Simulation summary

Within DFT-r2SCAN, rock-salt ThN (Fm$\bar{3}$m) is found to have a bulk modulus K of 187 GPa. As measured, it has a bulk modulus of 175 GPa (NaCl-type, synchrotron XRD). Within r2SCAN (on a learned potential's structures, which DFT didn't relax again where its forces were small, with any size correction from that potential's own relaxations), SrGd$_2$BeO$_5$ (Pna2$_1$) is found to have an E$_m$ (Cu_i, lowest-barrier path) of 0.961 eV. Mg$_3$Ta$_2$Al$_{18}$ (Fd$\bar{3}$m) was studied in DFT-r2SCAN, where its E$_f$ equals -0.1 eV atom⁻¹. Within DFT-HSE06, CaV$_3$O$_8$ (C2/m) is found to have a calculated E$_g$ of 2.5 eV. Within HSE06+D3, Zn2TeSe (P-4m2) is found to have a calculated smallest valence-to-conduction band separation at the same k-point of 2.03 eV, a calculated fundamental gap including spin–orbit effects of 1.78 eV, a ρ$_{calc}$ of 5.65 g/cc and a signed distance to the hull of all other phases (positive above) of 24 meV/atom. In experiments on ZnSe0.5Te0.5 (alloy, F-43m), the band gap is 2.12 eV and the band gap is 2.3 eV. Sr$_2$Co$_2$O$_5$ (Cc) was studied in DFT-r2SCAN, where its cell volume per atom equals 13 Å³ per atom. Measurements on Sr2Co2O5 (Ima2) find a volume of 13.36 Å³/atom (diffraction). Y$_3$Cu$_9$Al$_2$ (Immm) was studied in DFT-r2SCAN, where its bulk modulus K equals 106 GPa. beta-MgSO$_4$ was studied in DFT-HSE06, where its calculated smallest valence-to-conduction band separation at the same k-point equals 7.95 eV. Within r2SCAN with independent particles and HSE06's gap, at long wavelengths, alpha-GaGeTe (gap: HSE06, wavelength: 589, thickness: 500) is found to have a static refractive index in the independent-particle approximation of 3.13 and a static birefringence Δn (IPA) of 0.196. The (10-1) surface of FeO (C2/c) was studied in r2SCAN+U, where its ΔE_H* (anion site) equals 1.37 eV. SrMg$_9$Al$_3$ (C2/m) was studied in DFT-r2SCAN, where its total magnetic moment per atom equals 0.0 μ_B/atom. Within DFT-r2SCAN, Gd$_2$CoSi$_2$ (C2/m) is found to have a calculated E$_g$ of 0.0 eV.